{"formula": "frohbergite (FeTe2)", "case": "at p = 3 GPa", "xc": "r2SCAN", "length of lattice vector a [Å]": 5.192, "lattice constant b [Å]": 6.185, "unit-cell edge length c [Å]": 3.839, "mass density [g/cc]": 8.379, "average nearest-neighbor distance [Å]": 2.526, "min. Te–1NN distance [Å]": 2.526, "expt.": "FeTe2 (frohbergite, Pnnm) at ambient pressure: density 8.067 g/cm³ (calculated from X-ray cell); FeTe2 (ε, oP6, Pnnm): a = 5.26 Å (on the paper's own axes)"}
{"formula": "zinc phosphide (ZnP2)", "sg": "Pna21, orthorhombic", "xc": "PBEsol", "static relative permittivity": 11, "expt.": "ZnP2 (P21/c): static permittivity 9.1 (along a)"}